Computed values

Compound	Space group	Method	Remark	Result	expt.
VNiSi	Pnma	r2SCAN	-	site magnetic moment (max.) 1.33 μB; saturation magnetic polarisation Js 0.00 T; spin polarization ratio at the Fermi energy (absolute value) 0.00 %; ferromagnetic stabilization energy relative to the lowest competing magnetic order -40 meV per magnetic atom	-
Cu(IO3)2	P21	r2SCAN+U	-	site magnetic moment (max.) 0.74 μB; saturation magnetic polarisation Js 0.00 T; ferromagnetic stabilization energy relative to the lowest competing magnetic order -1 meV per magnetic atom	-
Fe8Ge	I4/mmm	r2SCAN	-	site magnetic moment (max.) 2.82 μB; saturation magnetic polarisation Js 2.28 T; spin polarization ratio at the Fermi energy (absolute value) 51 %; ferromagnetic stabilization energy relative to the lowest competing magnetic order 87 meV per magnetic atom	-
Ruddlesden-Popper Sr3Cr2O7	-	r2SCAN+U	the magnetic order is undecided	site magnetic moment (max.) 1.65 μB; saturation magnetic polarisation Js 0.00 T	-
tetragonal Fe3Ni4Al	I4/mmm, No. 139	r2SCAN	-	site magnetic moment (max.) 3.02 μB; saturation magnetic polarisation Js 1.41 T; spin polarization ratio at the Fermi energy (absolute value) 36 %; ferromagnetic stabilization energy relative to the lowest competing magnetic order 37 meV per magnetic atom	-
monoclinic Ni5Ir	C2/m, No. 12	r2SCAN	-	site magnetic moment (max.) 0.91 μB; saturation magnetic polarisation Js 0.83 T; spin polarization ratio at the Fermi energy (absolute value) 71 %; ferromagnetic stabilization energy relative to the lowest competing magnetic order 54 meV per magnetic atom	-
monoclinic CoMnV4O12	C2, No. 5	r2SCAN+U	-	site magnetic moment (max.) 4.10 μB; saturation magnetic polarisation Js 0.38 T; ferromagnetic stabilization energy relative to the lowest competing magnetic order 1 meV per magnetic atom	-
orthorhombic gallium ferrite	-	r2SCAN	-	site magnetic moment (max.) 3.73 μB; saturation magnetic polarisation Js 0.00 T; ferromagnetic stabilization energy relative to the lowest competing magnetic order -246 meV per magnetic atom	ordered moment 4.5 μB (Pc2_1n, for Fe, Fe2 site), saturation moment per atom 0.09 μB (orthorhombic Pc2_1n, ceramic, 5 K, vibrating sample magnetometry)
KFeF4	Cmcm	r2SCAN+U	-	site magnetic moment (max.) 4.03 μB; saturation magnetic polarisation Js 0.00 T; ferromagnetic stabilization energy relative to the lowest competing magnetic order -96 meV per magnetic atom	-
LiCr2(PO4)3	Cc	HSE06	-	site magnetic moment (max.) 1.67 μB; saturation magnetic polarisation Js 0.22 T; ferromagnetic stabilization energy relative to the lowest competing magnetic order 1 meV per magnetic atom	-
monoclinic Ca3CoNb2O9	P2_1/c, No. 14	r2SCAN+U	-	site magnetic moment (max.) 2.62 μB; saturation magnetic polarisation Js 0.00 T; ferromagnetic stabilization energy relative to the lowest competing magnetic order -1 meV per magnetic atom	-
tetragonal FeCo8	I4/mmm, No. 139	r2SCAN	-	site magnetic moment (max.) 2.95 μB; saturation magnetic polarisation Js 2.07 T; spin polarization ratio at the Fermi energy (absolute value) 60 %; ferromagnetic stabilization energy relative to the lowest competing magnetic order 175 meV per magnetic atom	-
1T-VS2	P-3m1	r2SCAN+rVV10	the magnetic order is undecided	site magnetic moment (max.) 1.04 μB; saturation magnetic polarisation Js 0.22 T; spin polarization ratio at the Fermi energy (absolute value) 63 %; ferromagnetic stabilization energy relative to the lowest competing magnetic order 3 meV per magnetic atom	-
tetragonal PrMnRhSi2	I-4m2, No. 119	r2SCAN	4f moments left out	site magnetic moment (max.) 3.39 μB; saturation magnetic polarisation Js 0.00 T; spin polarization ratio at the Fermi energy (absolute value) 0.00 %; ferromagnetic stabilization energy relative to the lowest competing magnetic order -72 meV per magnetic atom	-
monoclinic Tl4Ni7(PO4)6	Cm, No. 8	r2SCAN+U+rVV10	-	site magnetic moment (max.) 1.73 μB; saturation magnetic polarisation Js 0.00 T; ferromagnetic stabilization energy relative to the lowest competing magnetic order -3 meV per magnetic atom	-
monoclinic MgZr4Co2In4	P2/m, No. 10	r2SCAN	-	site magnetic moment (max.) 1.01 μB; saturation magnetic polarisation Js 0.02 T; spin polarization ratio at the Fermi energy (absolute value) 5 %; ferromagnetic stabilization energy relative to the lowest competing magnetic order -26 meV per magnetic atom	-
hexagonal CoZn3	P6_3/mmc, No. 194	r2SCAN	-	site magnetic moment (max.) 1.50 μB; saturation magnetic polarisation Js 0.00 T; spin polarization ratio at the Fermi energy (absolute value) 0.00 %; ferromagnetic stabilization energy relative to the lowest competing magnetic order -67 meV per magnetic atom	-
orthorhombic La2AlTe	Cmcm, No. 63	r2SCAN+rVV10	the magnetic order is undecided	site magnetic moment (max.) 0.06 μB; saturation magnetic polarisation Js 0.02 T; spin polarization ratio at the Fermi energy (absolute value) 13 %	-
monoclinic MnNiSi2	P2_1, No. 4	r2SCAN	-	site magnetic moment (max.) 1.70 μB; saturation magnetic polarisation Js 0.00 T; spin polarization ratio at the Fermi energy (absolute value) 0.00 %; ferromagnetic stabilization energy relative to the lowest competing magnetic order -29 meV per magnetic atom	-
triclinic Ag3Hf2F14	P-1, No. 2	r2SCAN	-	site magnetic moment (max.) 0.61 μB; saturation magnetic polarisation Js 0.00 T	-
Sr2Fe2O5	Fmmm	r2SCAN+U	-	site magnetic moment (max.) 3.87 μB; saturation magnetic polarisation Js 0.00 T; ferromagnetic stabilization energy relative to the lowest competing magnetic order -185 meV per magnetic atom	Sr2Fe2O5 (Pnma): ordered moment 4.5 μB (for Fe, 77 K)
tetragonal PdCrTiO6	P4_2nm, No. 102	r2SCAN	the magnetic order is undecided	site magnetic moment (max.) 1.63 μB; saturation magnetic polarisation Js 0.00 T; ferromagnetic stabilization energy relative to the lowest competing magnetic order -5 meV per magnetic atom	-
triclinic LaNiIrO6	P1, No. 1	r2SCAN	the magnetic order is undecided	site magnetic moment (max.) 1.58 μB; saturation magnetic polarisation Js 0.00 T; spin polarization ratio at the Fermi energy (absolute value) 0.00 %	-
orthorhombic NbMn2NiP2	Pmc2_1, No. 26	r2SCAN	-	site magnetic moment (max.) 3.50 μB; saturation magnetic polarisation Js 0.51 T; spin polarization ratio at the Fermi energy (absolute value) 3 %; ferromagnetic stabilization energy relative to the lowest competing magnetic order -36 meV per magnetic atom	-
cubic Ti2CoNi	Fm-3m, No. 225	r2SCAN	-	site magnetic moment (max.) 1.45 μB; saturation magnetic polarisation Js 0.05 T; spin polarization ratio at the Fermi energy (absolute value) 2 %; ferromagnetic stabilization energy relative to the lowest competing magnetic order 57 meV per magnetic atom	-
rhombohedral TaFe	R-3m, No. 166	r2SCAN	-	site magnetic moment (max.) 2.61 μB; saturation magnetic polarisation Js 0.00 T; spin polarization ratio at the Fermi energy (absolute value) 0.00 %; ferromagnetic stabilization energy relative to the lowest competing magnetic order -29 meV per magnetic atom	-
L12 Fe3Ge	-	r2SCAN	-	site magnetic moment (max.) 2.73 μB; saturation magnetic polarisation Js 1.85 T; spin polarization ratio at the Fermi energy (absolute value) 19 %; ferromagnetic stabilization energy relative to the lowest competing magnetic order 157 meV per magnetic atom	ordered moment 2.2 μB (for Fe, by magnetisation measurements), saturation moment per atom 1.65 μB (cubic)
hexagonal MnFeAl	P6_3/mmc, No. 194	r2SCAN	-	site magnetic moment (max.) 3.48 μB; saturation magnetic polarisation Js 1.73 T; spin polarization ratio at the Fermi energy (absolute value) 41 %; ferromagnetic stabilization energy relative to the lowest competing magnetic order 27 meV per magnetic atom	-
hexagonal Nb2Co3Ga	P6_3/mmc, No. 194	r2SCAN	-	site magnetic moment (max.) 1.90 μB; saturation magnetic polarisation Js 0.91 T; spin polarization ratio at the Fermi energy (absolute value) 10 %; ferromagnetic stabilization energy relative to the lowest competing magnetic order 36 meV per magnetic atom	-
orthorhombic MoFeP	Pnma, No. 62	BEEF-vdW	the magnetic order is undecided	site magnetic moment (max.) 0.19 μB; saturation magnetic polarisation Js 0.00 T; spin polarization ratio at the Fermi energy (absolute value) 0.00 %; ferromagnetic stabilization energy relative to the lowest competing magnetic order -1 meV per magnetic atom	-
tetragonal ErMn2Ge2	I4/mmm, No. 139	r2SCAN	4f moments left out	site magnetic moment (max.) 3.48 μB; saturation magnetic polarisation Js 0.00 T; spin polarization ratio at the Fermi energy (absolute value) 0.00 %; ferromagnetic stabilization energy relative to the lowest competing magnetic order -50 meV per magnetic atom	ordered moment 6.81 μB (polycrystal, for Er, 1.8 K, neutron powder diffraction)
monoclinic SrFeSbO5	C2/c, No. 15	HSE06	-	site magnetic moment (max.) 3.81 μB; saturation magnetic polarisation Js 0.00 T; ferromagnetic stabilization energy relative to the lowest competing magnetic order -17 meV per magnetic atom	-